MACE-MPA-0 (machine-learned potential) run on Hf2SiGeO8 (Cmmm) finished: volume = 10.7 Å³ per atom
r2SCAN meta-GGA run on triclinic C₄H₅N₃O₂ (P1), at a pressure of 2 GPa finished: theoretical smallest direct gap = 2.326 eV
N12-SX run on trigonal S4 Se2 Ti1 Zr2 (P3m1), uniaxially strained by +2% along [11-20] finished: theoretical band gap = 0.73 eV
DFT (PBEsol) run on orthorhombic ordered Ta₀.₆Nb₀.₄C (Immm), (010) in-plane biaxial strain of +2.25% finished: density of states within about 0.2 eV of the Fermi level = 0.353 states/eV per atom, energy relative to the unstrained cell = 27.69 meV/atom, mean in-plane stress, positive in tension = 16.75 GPa
DFT (PBEsol) run on Ba3Pb2Si2 (Immm), on the lattice of Ba3Ge2Si2 finished: density of states within about 0.2 eV of the Fermi level = 0.640 states/eV per atom
HSE06 hybrid DFT run on monoclinic C10 Mn2 O10 (C2/c) finished: theoretical smallest direct gap = 3.842 eV
rVV10 run on tetragonal strontium molybdate(VI) finished: hole mass (harmonic mean over directions) = 2.530 m_e
MS-B86bl run on Ga2IBr (C2/m) finished: theoretical band gap = 0.74 eV
r2SCAN meta-GGA run on rhombohedral Au1 F6 Hf1 (R-3) finished: formation energy = -2.80 eV per atom
r2SCAN meta-GGA run on cubic Cs2 F6 Ru1 (Fm-3m) finished: formation energy = -2.59 eV per atom
HSE06 hybrid DFT run on hexagonal Al3 Cu2 Lu1 (P6/mmm) finished: theoretical band gap = 0.00 eV
r2SCAN meta-GGA run on LaSc3As4Te4 (Pm) finished: formation energy = -1.19 eV per atom
r2SCAN meta-GGA run on Hf3ZrC2 (R-3m) finished: volume = 16.5 Å³ per atom
PBEsol+DMFT run on hexagonal strontium nickelate (P6₃/mmc) finished: largest lasting moment of a d shell in the paramagnet = 0.000 μB, largest instantaneous moment of a d shell = 1.176 μB
BLYP run on trigonal Mn1 Pd1 Pt1 Te6 (P312) finished: net magnetic moment = 0.30 μB per atom
DFT (PBEsol) run on tetragonal Al1 Pt2 Ti1 (P4/mmm), biaxially strained by -3% in the (001) plane, cell otherwise fixed finished: lowest optical phonon at the zone centre (negative if imaginary) = 89.44 cm⁻¹
optB88-vdW run on trigonal Hf3 Se7 Sn1 Te1 (P3m1) (remark: doubtful: it includes the strain energy of another functional's geometry) finished: formation energy = -1.11 eV per atom
PET-OMat-S (machine-learned potential) run on Pd6BBi2 (Fm-3m) finished: lowest optical phonon at the zone centre (negative if imaginary) = 50.87 cm⁻¹
r2SCAN meta-GGA run on monoclinic F4 Sb1 Tl1 (C2) finished: density = 5.830 g/cm³, mean distance to the nearest neighbour = 2.117 Å, mean distance from the Tl site to its 8 nearest neighbours = 2.923 Å
B3LYP run on monoclinic ordered Zn₀.₅Hg₀.₅Te (P2₁/m) finished: theoretical smallest direct gap = 1.571 eV
HSEsol run on trigonal Cd2 Se2 Te1 Zn1 (P3m1) finished: theoretical smallest direct gap = 1.326 eV, median energy of the optical transitions = 5.483 eV
vdW-DF-cx run on β-stannous sulfide (Cmcm), uniaxially strained by -1.6% along [010] finished: theoretical smallest direct gap = 0.576 eV [experimental value: unstrained SnS (alpha-SnS, orthorhombic Pnma): smallest direct gap 1.3 eV (single crystal, 300 K, spectroscopic ellipsometry)]
PET-OMat-S (machine-learned potential) run on orthorhombic Cs2 Cu2 Te4 Zr1 (C222), (001) in-plane biaxial strain of -2.25% finished: volume = 33.6 Å³ per atom
HSE06 hybrid DFT run on AlBN2 (P-6m2) finished: theoretical smallest direct gap = 3.733 eV
DFT (PBEsol) run on chalcopyrite CuAlS2 (I-42d), +1% biaxial strain in the (110) plane finished: median energy of the optical transitions = 5.897 eV, energy relative to the unstrained cell = 1.690 meV/atom, mean in-plane stress, positive in tension = 1.570 GPa
Stillinger-Weber (force field) run on orthorhombic ordered CdS₀.₆Te₀.₄ (Imm2), (010) in-plane biaxial strain of -0.75% finished: energy relative to the unstrained cell = 0.993 meV/atom, mean in-plane stress, positive in tension = -0.758 GPa
MGGAC run on trigonal MnSe₂ (manganese diselenide) (P-3m1), uud spin arrangement finished: largest spin moment on one atom = 3.329 μB [experimental value: MnSe2 (pyrite, Pa-3): ordered moment 5 μB (for Mn)]
r2SCAN+D3(BJ) run on tungstenite (tungsten(IV) sulfide) (P6₃/mmc) finished: volume = 18.0 Å³ per atom [experimental value: volume 17.68 Å³/atom (diffraction)]
PET-OMat-S (machine-learned potential) run on tetragonal Ba4 Si1 Sn8 Tl1 Zn6 (I-42m) finished: lowest optical phonon at the zone centre (negative if imaginary) = 42.87 cm⁻¹
r2SCAN+rVV10 run on monoclinic ordered Mo₀.₇₅W₀.₂₅O₃ (Cm), (001) in-plane biaxial strain of +1% (remark: doubtful) finished: hole mass (harmonic mean over directions) = 1.753 m_e
PET-OMat-S (machine-learned potential) run on tetragonal Cu1 Ga2 Mn1 Ru4 (P4/mmm) finished: formation energy = -0.08 eV per atom
vdW-DF-C09 run on orthorhombic Al6 Ni1 Rh3 (Amm2), at a pressure of 4 GPa finished: density of states within about 0.2 eV of the Fermi level = 0.436 states/eV per atom